DFT results

[PBE+D4] CuSe (P4_2/mmc, No. 131): DOS within ~0.2 eV of E_F = 0.346 states/eV per atom, Fermi velocity averaged over the Fermi surface = 7.388 10⁵ m/s
[PET-MAD-S 1.6 (machine-learned potential)] MgHgS2 (R3m, No. 160), under uniaxial strain of -2.4% in the [11-20] direction: atomic volume = 24.2 Å^3/atom
[DFT-LDA] K2TaBiO6 (P4/mmm, No. 123): DOS within ~0.2 eV of E_F = 0.230 states/eV per atom
[r²SCAN] Pb5Ge11 (P3m1, No. 156), +3% (0001) biaxial strain: lattice parameter along the a axis = 4.412 angstrom, length of lattice vector c = 28.12 angstrom, mass density = 6.429 g/cm^3, mean nearest-neighbour distance = 2.620 angstrom, shortest center-to-vertex distance in the Pb coordination polyhedron = 2.720 angstrom, largest Pb–ligand distance in the first coordination shell = 2.759 angstrom
[SevenNet-0 (machine-learned potential)] Cu2SSe (P3m1, No. 156), -1.5% (0001) biaxial strain: atomic volume = 18.1 Å^3/atom
[GGA-PBE] Pd2InSb (Pmma, No. 51), -2% (010) biaxial strain: lattice parameter along the a axis = 5.514 angstrom, lattice parameter b = 4.273 angstrom, length of lattice vector c = 6.966 angstrom, mass density = 9.095 g/cm^3, mean nearest-neighbour distance = 2.742 angstrom, shortest center-to-vertex distance in the Sb coordination polyhedron = 2.725 angstrom
[revTPSS] Sc5InAlN7 (Cm) (remark: doubtful): m_e* = 0.40 m_e
[GGA-PBEsol] BeZn3S3Se (R3m, No. 160): atomic volume = 18.7 Å^3/atom
[rev-vdW-DF2] Ga2InB3P6 (R3, No. 146), at a pressure of 3 GPa: atomic volume = 15.6 Å^3/atom
[HSE] Sc2InGaS6 (Cm, No. 8): calculated E_g^dir = 2.737 eV
[DFT-LDA] SnSi3Ge4 (P-43m, No. 215): atomic volume = 22.4 Å^3/atom
[GGA-PBEsol] In3AlP2Bi2 (R3m, No. 160): single-crystal elastic constant C33 = 86.53 GPa, single-crystal elastic constant C44 = 15.50 GPa, Voigt-Reuss-Hill Poisson ratio ν_VRH = 0.340, longitudinal wave velocity of the polycrystalline aggregate = 3.497 km s⁻¹, aggregate shear-wave velocity V_S = 1.722 km s⁻¹, elastic-constant Debye temperature T_D = 185.0 K
[DFT-LDA] PbSnO2, two-dimensional crystal: hole effective mass m_h* harmonically averaged over directions = 4.299 m_e
[MACE-MPA-0 (machine-learned potential)] Mn3Fe2O5 (R-3m, No. 166): minimum optical phonon frequency ω_min at the Γ point (imaginary modes negative) = 61.11 cm-1
[GGA-PBEsol] Sr2TiN2F2 (I4/mmm), at 10 GPa: lattice parameter along the a axis = 3.940 angstrom, length of lattice vector c = 12.13 angstrom, mass density = 5.098 g/cm^3, mean nearest-neighbour distance = 2.132 angstrom, average distance from the F site to its first coordination shell = 2.111 angstrom
[GGA-PBE] Ba2ScVN4 (P4mm), -3.6% biaxial strain in the (100) plane: DOS within ~0.2 eV of E_F = 0.150 states/eV per atom, strain energy = 15.56 meV atom⁻¹, mean in-plane stress (negative in compression) = -4.490 GPa
[DFT-LDA] antiperovskite MgCo3C (Pm-3m, No. 221): net magnetic moment μ = 0.14 μB/atom
[DFT-LDA] SnSiGe2 (Cm, No. 8): shortest center-to-vertex distance in the Sn coordination polyhedron = 2.567 angstrom, largest Sn–ligand distance in the first coordination shell = 2.622 angstrom
[GLLB-SC] CsGeI2Br (Pmmm, No. 47), under uniaxial strain of -2% in the [100] direction: hole effective mass m_h* harmonically averaged over directions = 0.401 m_e
[HSE06@PBE] SiGe5N8 (Pm, No. 6), +2.4% (001) biaxial strain: calculated E_g^dir = 3.535 eV
[PET-OMat-S (machine-learned potential)] LiNbO3 (R3c, No. 161): atomic volume = 11.1 Å^3/atom [experiment: volume = 10.62 Å³/atom (293 K, diffraction)]
[PET-OMAD-S (machine-learned potential)] NbZr3O8 (I4/mmm, No. 139), at a pressure of 6 GPa: atomic volume = 10.4 Å^3/atom
[r²SCAN] NaLiBi2O6 (R3, No. 146) (remark: doubtful: it includes the strain energy of another functional's geometry): formation energy from the elements = -1.29 eV/atom
[GGA-PBEsol] MgS (P63mc): atomic volume = 22.6 Å^3/atom [experiment: MgS (Fm-3m): volume = 17.61 Å³/atom (diffraction)]